Calculated properties

Crystal & Symmetry & Theory & Result & lab value \\
\hline
Ca4AgAl3 & Pmm2 & r2SCAN & unscreened intraband plasma energy 3.75 eV; minimum unscreened ħω_p over polarizations 1.51 eV; energy of the lowest-lying plasmon 11.32 eV; localised surface plasmon Q factor (−ε_1/ε_2) for 633 nm light 0.72; total solar absorptance of an opaque surface 34 %; visible light transmittance of a 10 nm film 39 % & - \\
orthorhombic VTi₂Sb & Ama2 & r2SCAN & electron occupation of the 3d subshell per titanium atom 3.1; normalized first moment of the occupied Ti 3d projected density of states about E_F -1.39 eV; electron occupation of the 3d subshell per vanadium atom 4.0; normalized first moment of the occupied V 3d projected density of states about E_F -1.41 eV; electron occupation of the 5s subshell per antimony atom 1.5; normalized first moment of the occupied Sb 5s projected density of states about E_F -10.73 eV & - \\
monoclinic Bi₂PtPd₄ & C2/m & r2SCAN & electron occupation of the 6p subshell per bismuth atom 3.0; normalized first moment of the occupied Bi 6p projected density of states about E_F -4.14 eV & - \\
Ga2TeS2 & Cc & r2SCAN+rVV10 & electron density-of-states effective mass 0.29 m_0; effective density of states at the conduction band edge at 300 K 4e+18 cm⁻³; energy separation to the next conduction band 0.13 eV; m_h* 1.3 m_0; m*_DOS,h 1.9 m_0; N_V (300 K) 6.3e+19 cm⁻³ & - \\
KNO2 & P21/c & r2SCAN & cell volume per atom 17.6 Å³/atom & KNO2 (Cm): volume = 18.41 Å³/atom (diffraction) \\
hexagonal SnMg₁₄Sb & P6̄m2 & r2SCAN & mean Bader charge on tin atoms -3.15 e; mean Bader charge on antimony atoms -2.74 e & - \\
orthorhombic Ir₂RhZr₃ & Immm & r2SCAN & product of resistivity and electron mean free path along the least favourable axis 40.8 ×10⁻¹⁶ Ω m² & - \\
tetragonal AlBa₄P₄ & P4₂/nmc & r2SCAN+rVV10 & EFG V_zz (Ba) 4.86 ×10²¹ V/m²; EFG asymmetry parameter η at the Ba site 0.83; absolute value of eQV_zz/h at the barium nucleus 27.7 MHz; max. NQR freq. (Ba) 15.4 MHz; EFG V_zz (Al) 0.37 ×10²¹ V/m²; EFG asymmetry parameter η at the Al site 0.00 & - \\
monoclinic C₁₆H₂₀O & P2₁ & r2SCAN+rVV10 shifted to the HSE06 gap & long-wavelength refractive index 1.71; electronic contribution to the dielectric constant 2.91; real refractive index (589 nm) 1.74; double refraction at long wavelengths 0.055; birefringence at a wavelength of 589 nm 0.063; reciprocal dispersive power 31 & - \\
monoclinic FeSe₂O₅ & C2/c & r2SCAN+U & highest spin moment in any atom-centred sphere 3.50 μ_B & - \\
monoclinic YBa₂CsBr₈ & P2/m & r2SCAN+rVV10 & occupied Br 4p band centre relative to the VBM -1.33 eV & - \\
tetragonal Ga₂Pt₄Y & P4₂/mnm & r2SCAN & imaginary part of the interband dielectric function at 3 eV 13; imaginary part of the interband dielectric function at 5 eV 6.7 & - \\
rhombohedral NpLaLi₂O₆ & R3̄ & r2SCAN & formation energy -2.85 eV per atom & - \\
tetragonal Ni₂Mn₄GeSi & P4̄m2 & r2SCAN & imaginary part of the interband dielectric function at 0.5 eV 32; imaginary part of the interband dielectric function at 0.75 eV 33; imaginary part of the interband dielectric function at 1 eV 28; imaginary part of the interband dielectric function at 1.25 eV 30; imaginary part of the interband dielectric function at 1.5 eV 28; imaginary part of the interband dielectric function at 2 eV 21 & - \\
rhombohedral Sr₆CaZrB₆O₁₈ & R3̄ & HSE06 & calculated E_g 6.09 eV & - \\
Cs2SnF6 & P-3m1 & r2SCAN & effective mass of holes in the a–b plane 40 m_0; hole effective mass along the c axis 46 m_0 & - \\
tetragonal Ir₃MnLa₂Sb₄ & P4̄m2 & r2SCAN & EFG V_zz (La) -2.29 ×10²¹ V/m²; EFG asymmetry parameter η at the La site 0.91; absolute value of eQV_zz/h at the lanthanum nucleus 11.4 MHz; max. NQR freq. (La) 2.23 MHz; EFG V_zz (Mn) -0.66 ×10²¹ V/m²; EFG asymmetry parameter η at the Mn site 0.00 & - \\
orthorhombic In₂RhSm & Cmcm & r2SCAN & electron occupation of the 5p subshell per indium atom 2.1; normalized first moment of the occupied In 5p projected density of states about E_F -2.87 eV & - \\
triclinic NaC₄N₃ & P1̄ & r2SCAN & energy above the hull (EAH) 304 meV per atom; cohesive energy of the solid 5.62 eV per atom; mass density 1.52 g cm⁻³ & - \\
tetragonal GaReGe & I4mm & r2SCAN & cell volume per atom 14.4 Å³/atom & - \\
V2OF5 & P1 & r2SCAN+U & incompressibility 30 GPa & - \\
monoclinic VInCuO₅ & P2₁/c & HSE06 & calculated E_g^dir 3.48 eV & - \\
orthorhombic In₂Pd₈Se & Immm & r2SCAN & average interband contribution to Im(ε) in the 800–2500 nm range 35 & - \\
monoclinic ThCeSr₂P₄ & P2/m & r2SCAN+rVV10 & electron density-of-states effective mass 11 m_0; effective density of states at the conduction band edge at 300 K 8.6e+20 cm⁻³; energy separation to the next conduction band 0.01 eV; m_h* 0.87 m_0; m*_DOS,h 1.3 m_0; N_V (300 K) 3.9e+19 cm⁻³ & - \\